DFT results

Pt2ZnGe2 [P-3m1]
functional: DFT-PBEsol
average volume per atom: 16.6 A^3/atom

alpha-ZrCr2, (111) biaxial strain, ε = +3%
functional: DFT (r2SCAN)
average volume per atom: 15.2 A^3/atom
measured: unstrained ZrCr2 (Fd-3m): volume = 15.65 Å³/atom (diffraction)

D022 TaPd3 [I4/mmm], +0.5% biaxial strain in the (110) plane
functional: EAM (force field)
average volume per atom: 15.8 A^3/atom
measured: unstrained TaPd3 (I4/mmm): volume = 15.01 Å³/atom (diffraction)

Si5Ge3Sn2 [Cm]
functional: DFT-PBEsol
average volume per atom: 23.3 A^3/atom

AgAl3Bi2Se2 [P-4m2], at 1 GPa
functional: DFT (LDA)
average volume per atom: 26.6 A^3/atom

Co3Si2 [P4/mmm]
functional: DFT (r2SCAN)
average volume per atom: 10.5 A^3/atom

Zr2N2Te [Immm]
functional: DFT (r2SCAN)
average volume per atom: 19.7 A^3/atom

C4H5BrClN3 [P-1]
functional: HSE06+D3
average volume per atom: 12.3 A^3/atom
measured: volume = 11.97 Å³/atom (158 K, diffraction)

SrCu2GeSb2 [P-3m1], (0001) biaxial strain, ε = -1%
functional: hybrid DFT (HSE06)
average volume per atom: 22.8 A^3/atom

AlOBr (aluminum oxide bromide) [Pmmn]
functional: rev-vdW-DF2
average volume per atom: 16.7 A^3/atom

Co2NiIrAl4 [Pmm2]
functional: MACE-MPA-0 (machine-learned potential)
average volume per atom: 12.3 A^3/atom

ZrAgGe [I4/mmm]
functional: MACE-MPA-0 (machine-learned potential)
average volume per atom: 18.7 A^3/atom

VGaO3 [P63/mmc]
functional: DFT (r2SCAN)
average volume per atom: 10.4 A^3/atom

Ba2SiTeSe3 [P21/m]
functional: DFT (r2SCAN)
average volume per atom: 32.4 A^3/atom

CoPt2Ni3Si6 [P4mm]
functional: SG4
average volume per atom: 12.3 A^3/atom

MgHg2S2Se [I4mm]
functional: DFT (r2SCAN)
average volume per atom: 21.4 A^3/atom

Na3Mn2BiO6 [C2/m], P = 15 GPa
functional: DFT-PBEsol
average volume per atom: 10.7 A^3/atom

HfWN2 [P-6], +0.8% biaxial strain in the (10-10) plane
functional: DFT (r2SCAN)
average volume per atom: 11.6 A^3/atom

MgAl2SnO6 [P-3m1]
functional: HSE06+D3
average volume per atom: 11.2 A^3/atom

NaCl-type cadmium(II) telluride, (110) biaxial strain, ε = -0.75%
functional: hybrid DFT (HSE06)
average volume per atom: 27.8 A^3/atom
measured: unstrained CdTe (F-43m): volume = 34.01 Å³/atom (diffraction)

Bi8Te3 [R-3m], P = 8 GPa
functional: BEEF-vdW
average volume per atom: 31.7 A^3/atom

Cs2PdHg2Cl8 [C2/m]
functional: hybrid DFT (HSE06)
average volume per atom: 33.0 A^3/atom

Hf2CoNiSi2Ge2 [P1], P1 ordering, 50% unlike pairs
functional: PET-OMat-S (machine-learned potential)
average volume per atom: 14.9 A^3/atom

CaCo2AsP [I4mm]
functional: MACE-MPA-0 (machine-learned potential)
remark: doubtful: it relaxed to a cell whose proportions differ from the given one's by over 8%
average volume per atom: 16.0 A^3/atom